formula, space group, system, expt., functional, remark, result
cubic V15Pt, #221, -, -, r2SCAN, -, length of lattice vector a 5.966 Å
monoclinic MgMoF5, #15, -, -, r2SCAN, not the ground state, length of lattice vector a 8.623 Å; lattice parameter b 6.395 Å; c lattice constant 7.505 Å
monoclinic antimony triselenide, #12, -, Sb2Se3 (Pnma): density = 5.81 g/cm³ (300 K), HSE06+D3, -, length of lattice vector a 6.944 Å; lattice parameter b 4.008 Å; c lattice constant 10.00 Å; density ρ 5.894 g cm⁻³; mean NN distance 2.814 Å; mean interatomic distance between antimony and its 6 nearest neighbouring atoms 2.874 Å
tetragonal HfZr3NbN5, #107, -, -, r2SCAN, -, length of lattice vector a 3.203 Å; c lattice constant 22.84 Å
tetragonal Ga2S2Te, #109, "antimony at the tellurium position (Sb(Te)), 1 in 8", -, HSE06, -, "length of lattice vector a 7.160 Å; c lattice constant 10.29 Å; ⟨d_NN⟩ (dopant site, 2-fold coordination) 2.629 Å; relative change in mean atomic volume -0.034 %"
monoclinic Sr2PtI, #11, -, -, r2SCAN, -, length of lattice vector a 6.354 Å; lattice parameter b 4.533 Å; c lattice constant 9.306 Å; density ρ 6.264 g cm⁻³; mean NN distance 3.151 Å; conventional unit cell angle β 100.4 deg
monoclinic ordered Sc0.125In0.75Ga0.125N, #6, -, -, PBEsol, -, length of lattice vector a 6.064 Å; lattice parameter b 3.485 Å; c lattice constant 11.19 Å
rhombohedral Ca3Gd4O9, #146, "strontium at the calcium position (Sr(Ca)) (site 3 of 3), 1 in 6", -, PBEsol, -, "length of lattice vector a 5.830 Å; c lattice constant 25.28 Å; ⟨d_NN⟩ (dopant site, 3-fold coordination) 2.391 Å; relative change in mean atomic volume 1.017 %"
tetragonal MgLaSn2, #121, "cadmium at the magnesium position (Cd(Mg)), 1 in 8", -, r2SCAN, -, "length of lattice vector a 8.367 Å; c lattice constant 12.55 Å; ⟨d_NN⟩ (dopant site, 5-fold coordination) 3.138 Å; relative change in mean atomic volume 0.004 %"
triclinic Lu4Zr3O12, #2, -, -, HSE06, -, length of lattice vector a 6.260 Å; lattice parameter b 6.289 Å; c lattice constant 6.450 Å
monoclinic ordered In0.2Ga0.2Al0.6N, #8, -, -, r2SCAN, -, length of lattice vector a 10.60 Å; lattice parameter b 3.186 Å; c lattice constant 7.848 Å
trigonal ordered Cd0.75Zn0.25S0.25Se0.75, #156, "arsenic at the selenium position (As(Se)) (site 2 of 3), 1 in 12", -, r2SCAN, -, "length of lattice vector a 4.169 Å; c lattice constant 14.00 Å; ⟨d_NN⟩ (dopant site, 4-fold coordination) 2.586 Å; relative change in mean atomic volume -0.366 %"
rhombohedral MgCoO3, #148, -, -, r2SCAN, -, length of lattice vector a 4.882 Å; c lattice constant 13.52 Å; density ρ 4.686 g cm⁻³; mean NN distance 1.885 Å; shortest interatomic contact 1.855 Å
tetragonal cadmium diarsenide, #98, "molybdenum at the cadmium position (Mo(Cd)), 1 in 16", -, r2SCAN, -, "length of lattice vector a 8.049 Å; c lattice constant 4.699 Å; ⟨d_NN⟩ (dopant site, 4-fold coordination) 2.653 Å; relative change in mean atomic volume -0.276 %"
monoclinic FrPbSb, #12, "bismuth at the antimony position (Bi(Sb)), 1 in 12", -, r2SCAN, -, "length of lattice vector a 14.52 Å; lattice parameter b 4.653 Å; c lattice constant 9.386 Å; ⟨d_NN⟩ (dopant site, 3-fold coordination) 3.128 Å; relative change in mean atomic volume 0.466 %"
LiNbO3-type MgTiO3, R3c, "Sn substituting for Ti, 1 in 8", -, HSE06, -, "length of lattice vector a 5.082 Å; c lattice constant 13.75 Å; ⟨d_NN⟩ (dopant site, 3-fold coordination) 2.002 Å; relative change in mean atomic volume 1.238 %"
orthorhombic HfSnGe2O8, #65, -, -, HSE06, -, length of lattice vector a 6.467 Å; lattice parameter b 6.582 Å; c lattice constant 6.079 Å
orthorhombic Pb3SnSe4, #65, "bismuth at the lead position (Bi(Pb)) (site 2 of 2), 8.33% Bi", -, r2SCAN, -, "length of lattice vector a 8.762 Å; lattice parameter b 12.27 Å; c lattice constant 4.298 Å; ⟨d_NN⟩ (dopant site, 6-fold coordination) 2.993 Å; relative change in mean atomic volume -0.248 %"
chalcopyrite cadmium germanium phosphide, #122, "nitrogen at the phosphorus position (N(P)), 1 in 16", -, HSE06, -, "length of lattice vector a 5.721 Å; c lattice constant 10.64 Å; ⟨d_NN⟩ (dopant site, 4-fold coordination) 2.150 Å; relative change in mean atomic volume -3.231 %"
Cu2Al2S3Te, C2, -, -, r2SCAN, -, length of lattice vector a 12.07 Å; lattice parameter b 5.478 Å; c lattice constant 5.487 Å
Y2ScGa2, P4/mbm, "Sn substituting for Ga, 1 in 12", -, r2SCAN, -, length of lattice vector a 7.512 Å; c lattice constant 4.270 Å; mean separation between the doped site and its nearest neighbour (NN) 2.699 Å; relative change in mean atomic volume 1.093 %
orthorhombic Pt5Cu2Ga, #55, "silver at the copper position (Ag(Cu)), 1 in 8", -, r2SCAN, -, "length of lattice vector a 5.415 Å; lattice parameter b 10.76 Å; c lattice constant 3.952 Å; ⟨d_NN⟩ (dopant site, 12-fold coordination) 2.784 Å; relative change in mean atomic volume 1.190 %"
trigonal Ag2RhBr6, #162, -, -, r2SCAN+D3(BJ), -, length of lattice vector a 6.779 Å; c lattice constant 6.023 Å; density ρ 5.528 g cm⁻³; mean NN distance 2.557 Å; average spacing between neighboring layers 6.023 Å
trigonal Zr3S3Se2Te, #156, "scandium at the zirconium position (Sc(Zr)) (next to 6 S), 1 in 12", -, r2SCAN+D3(BJ), -, "length of lattice vector a 3.751 Å; c lattice constant 18.13 Å; ⟨d_NN⟩ (dopant site, 6-fold coordination) 2.591 Å; relative change in mean atomic volume -1.492 %"
tetragonal CaCo2As2, #139, -, "c = 10.273 Å (ThCr2Si2-type collapsed tetragonal, x-ray diffraction)", r2SCAN, -, length of lattice vector a 4.009 Å; c lattice constant 10.10 Å
BaLa2O4, Fd-3m, "Nd substituting for La, 1 in 8", -, PBEsol, -, "length of lattice vector a 10.37 Å; ⟨d_NN⟩ (dopant site, 6-fold coordination) 2.373 Å; relative change in mean atomic volume -0.881 %"
rhombohedral LaOH, #166, "nitrogen at the oxygen position (N(O)), 1 in 8", -, HSE06, -, "length of lattice vector a 4.048 Å; c lattice constant 19.96 Å; ⟨d_NN⟩ (dopant site, 4-fold coordination) 2.444 Å; relative change in mean atomic volume 0.846 %"
monoclinic InAl2Sb3, #9, -, -, r2SCAN, -, length of lattice vector a 7.709 Å; lattice parameter b 13.37 Å; c lattice constant 7.699 Å
monoclinic Ta7Mo, #10, "tungsten at the tantalum position (W(Ta)) (site 2 of 4), 1 in 28", -, r2SCAN, -, "length of lattice vector a 2.851 Å; lattice parameter b 9.228 Å; c lattice constant 5.448 Å; ⟨d_NN⟩ (dopant site, 8-fold coordination) 2.800 Å; relative change in mean atomic volume -0.455 %"
monoclinic Y2GaTe, #15, -, -, r2SCAN, -, length of lattice vector a 4.366 Å; lattice parameter b 23.29 Å; c lattice constant 4.174 Å
monoclinic CuHg2BSe4, #5, -, -, r2SCAN, -, length of lattice vector a 8.174 Å; lattice parameter b 10.77 Å; c lattice constant 5.780 Å; density ρ 7.302 g cm⁻³; mean NN distance 2.277 Å; mean interatomic distance between mercury and its 4 nearest neighbouring atoms 2.700 Å
orthorhombic Cs4AgI3, #65, -, -, r2SCAN, -, length of lattice vector a 10.99 Å; lattice parameter b 15.51 Å; c lattice constant 5.476 Å